half-Heusler AuErSn | r2SCAN+rVV10 | E_f: -0.96 eV/atom
K3U4O13 in I4mm | r2SCAN+U | magnetization M: 0.00 μB per atom
manganese tetrachloride in P2/c, No. 13 | r2SCAN+rVV10 | largest site-resolved magnetic moment: 2.71 μB | μ_0M_s: 0.00 T | lowest energy among non-FM spin configurations, referenced to FM: -4 meV per magnetic atom
Cl11Cu2Li4Na3 in P-1, No. 2, compare: mixture | GGA-PBE | V_atom (PBE): 22.65 Å³ per atom | GGA-PBE formation energy E_form: -1.432 eV/atom | max. atomic moment μ_max (PBE): 0.49 μB
C14 Be2Mo in P63/mmc, No. 194 | the RPA on formation and cohesion (on PBEsol's orbitals) | RPA formation energy: -0.31 eV/atom | cohesive energy E_coh from ACFDT-RPA: 4.57 eV/atom
AuF2Rb in I4/mcm, No. 140 | r²SCAN | crystallographic density D_x: 6.60 g/cm3 | signed distance to the hull of all other phases (positive above): 116 meV per atom | atomisation energy per atom: 3.30 eV/atom
CsMnO4V in P63, No. 173 | r2SCAN+U | theoretical minimum direct band gap: 3.05 eV
BYNO in Fm-3m, No. 225 | HSE | E_f: -3.21 eV/atom
CsCl-type TmAu in Pm-3m | GGA-PBE | bulk modulus B: 93 GPa
L12 ScPt3 in Pm-3m | r²SCAN | magnetization M: 0.00 μB per atom
CaF6LuNa in P3, No. 143 | r2SCAN0 | theoretical minimum direct band gap: 11.20 eV | crystallographic density D_x: 5.56 g/cm3
AgTe2Y in P3m1, No. 156 | HSE | magnetization M: 0.00 μB per atom
Hg2I6Ti in P-1, No. 2 | HSE | theoretical minimum direct band gap: 1.42 eV
Cr3FeS6 in R3, No. 146 | r²SCAN | largest site-resolved magnetic moment: 3.40 μB | μ_0M_s: 0.25 T | lowest energy among non-FM spin configurations, referenced to FM: -145 meV per magnetic atom
AgInMg3S5 in C2/m, No. 12 | r²SCAN | E_f: -1.19 eV/atom
FeLiNiO4 in P2/m, No. 10 | r²SCAN | theoretical minimum direct band gap: 0.53 eV
O4Sn3Sr in P-62c, No. 190 | HSE | theoretical band gap: 2.35 eV
FeSeS in P213 | r²SCAN | E_f: -0.37 eV/atom
germanium(IV) chloride in P21/c, No. 14 | r2SCAN+D4 | V/N: 29.3 Å³ per atom [expt.: volume 29.76 Å³/atom (193 K, diffraction)]
B3CrO6 in P63/mmc, No. 194 | r²SCAN | E_f: -2.46 eV/atom
Sb2Si4TiV2 in Cmcm, No. 63 | GGA-PBE | V/N: 15.8 Å³ per atom
SrEuRu4P4 in P4/mmm | r²SCAN | bulk modulus B: 95 GPa
CsCuCdSe2 in I-4m2 | r2SCAN+rVV10 | crystallographic density D_x: 5.84 g/cm3 | signed distance to the hull of all other phases (positive above): 42 meV per atom | atomisation energy per atom: 3.14 eV/atom
AlGeTe in P-3m1, No. 164 | HSE | theoretical minimum direct band gap: 1.54 eV